Computed values

trigonal Ti2Ru2NiAl (space group P3m1), neutral Al-on-Ti antisite (next to 3 Al, 3 Ni, 5 Ru and 3 Ti), simulation box of 36 atoms / SCAN+rVV10 / density of states within about 0.4 eV of the Fermi level 0.642 states/eV per atom
L12 Ni3Ge, substitutional Pb impurity at the Ge site, sublattice concentration 1/8 / DFT (r2SCAN) / density of states within about 0.4 eV of the Fermi level 0.674 states/eV per atom
cubic Rb2NaHgF6 (space group Fm-3m), substitutional O impurity at the F site, sublattice concentration 1/24 / r2SCAN+SOC (remark: doubtful: the cells may differ in a second way, such as a distortion that only some of them made, so their differences needn't come from the stated change) / density of states within about 0.4 eV of the Fermi level 0.483 states/eV per atom
CoPt3 (space group Pm-3m) / PBEsol+SOC / density of states within about 0.4 eV of the Fermi level 1.341 states/eV per atom / largest spin moment on one atom 1.850 μB / largest orbital moment on one atom, in size 0.059 μB; vs observed: ordered moment = 1.64 μB (for Co, polarized neutron diffraction)
cubic NbRhCo4 (space group F-43m), substitutional Cu impurity at the Co site, sublattice concentration 1/16 / hybrid DFT (HSE06) (remark: doubtful: the cells may be in different spin or electronic states, so their differences needn't come from the stated change) / density of states within about 0.4 eV of the Fermi level 0.344 states/eV per atom / spin polarisation near the Fermi level -33.35 % / net spin moment of the cell 29.59 μB / largest spin moment on one atom 2.187 μB
cubic Zr3InC (space group Pm-3m), substitutional Nb impurity at the Zr site, 16.7% Nb-doped / TM / density of states within about 0.4 eV of the Fermi level 0.603 states/eV per atom
monoclinic Mn3Rh2Se8 (space group C2/m) / DFT-LDA (remark: not the ground state) / density of states within about 0.4 eV of the Fermi level 0.589 states/eV per atom / spin polarisation near the Fermi level -21.41 % / largest spin moment on one atom 4.053 μB
triclinic Hf2ScNb5C8 (space group P1), closely spaced dopants / DFT (PBEsol) / density of states within about 0.4 eV of the Fermi level 0.294 states/eV per atom / interaction energy of the pair (negative for attraction) -0.096 eV
monoclinic Cu2Co8Ni (space group C2/m) / DFT (PBEsol) / density of states within about 0.4 eV of the Fermi level 1.015 states/eV per atom / spin polarisation near the Fermi level -62.96 % / largest spin moment on one atom 1.655 μB
tetragonal TiVAl2 (space group P4/mmm) / hybrid DFT (HSE06) / density of states within about 0.4 eV of the Fermi level 0.453 states/eV per atom
tetragonal TaRu2RhAl2 (space group P4mm), neutral Rh-on-Ru antisite (site 2 of 4), simulation box of 48 atoms / r2SCAN+SOC / density of states within about 0.4 eV of the Fermi level 0.527 states/eV per atom
monoclinic LaY2AlC (space group P2/m), substitutional Zr impurity at the La site, sublattice concentration 1/6 / HSEsol / density of states within about 0.4 eV of the Fermi level 0.264 states/eV per atom
monoclinic PdNiSi2 (space group P2_1/m) / optB86b-vdW / density of states within about 0.4 eV of the Fermi level 0.311 states/eV per atom
tetragonal La2Ir3PtSn4 (space group P-4m2), neutral Ir vacancy defect (5-fold site), simulation box of 30 atoms / BEEF-vdW / density of states within about 0.4 eV of the Fermi level 0.686 states/eV per atom
cubic TaGe (space group P2_13) / r2SCAN+SOC / density of states within about 0.4 eV of the Fermi level 0.335 states/eV per atom
Sc5RhAg4 (space group P4/mmm), Ta substituting for Sc (next to 8 Ag), 1 in 20 / DFT (r2SCAN) / density of states within about 0.4 eV of the Fermi level 0.792 states/eV per atom